Simulation summary

NH20AlB4 in Fddd / r2SCAN+rVV10 / bulk modulus B: 12 GPa
GaZn3Cu in Cmcm / r2SCAN / bulk modulus B: 92 GPa
Ni4NbB2 in Cmmm / r2SCAN / bulk modulus B: 260 GPa
PdMg11Y in C2/m / r2SCAN / bulk modulus B: 47 GPa
In9Ag2Ba3 in Immm / r2SCAN / bulk modulus B: 42 GPa
W3Te4 in R-3 / r2SCAN+rVV10 / bulk modulus B: 44 GPa
RuAsSe in P21/c / r2SCAN / bulk modulus B: 149 GPa
LaCuZnGa2 in I-4m2 / r2SCAN / bulk modulus B: 86 GPa
C12H10Br4 in P-1 / r2SCAN+rVV10 / bulk modulus B: 12 GPa
Sc4SbSe2 in Cmcm / r2SCAN / bulk modulus B: 81 GPa
PtCaBaO3 in C2/m / r2SCAN / bulk modulus B: 110 GPa
Cu4NiZr in F-43m / r2SCAN / bulk modulus B: 165 GPa
Cu2MgSiSe4 in Pmn21 / r2SCAN / bulk modulus B: 65 GPa
TaAgF6 in P-31c / r2SCAN / bulk modulus B: 10 GPa
Sr2Ir4SnGe3 in P-4m2 / r2SCAN / bulk modulus B: 132 GPa
MnCuS4 in P21/c / r2SCAN / bulk modulus B: 75 GPa
C21H19N3O4 in P1 / r2SCAN+rVV10 / bulk modulus B: 13 GPa
ZnRhSc2 in P4/mmm / r2SCAN / bulk modulus B: 107 GPa
Sn5Co3Ge in C2/m / r2SCAN / bulk modulus B: 86 GPa
In2Ag2TeSe3 in C2 / r2SCAN+rVV10 / bulk modulus B: 51 GPa
TiY2SrN4 in Cmcm / r2SCAN / bulk modulus B: 133 GPa
B2 CuZr / r2SCAN / bulk modulus B: 126 GPa [experimental value: CuZr (amorphous): bulk modulus = 121.5 GPa (ultrasonic velocity)]
FeF3 in Fd-3m / r2SCAN+U / bulk modulus B: 59 GPa [experimental value: FeF3 (R-3c): bulk modulus = 12 GPa (powder, high-pressure energy-dispersive X-ray diffraction)]
SrMo2O11Se2 in P-1 / r2SCAN+rVV10 / bulk modulus B: 42 GPa